First-principles data

| Compound | Symmetry | Theory | Cell volume per atom [Å^3/atom] | experimental value |
|---|---|---|---|---|
| orthorhombic CuInSe2 | #38 | GGA-PBE | 25.5 | CuInSe2 (I-42d): volume = 24.24 Å³/atom (diffraction) |
| CaF2-type CoSi2 | - | r²SCAN | 12.6 | volume = 12.87 Å³/atom (diffraction) |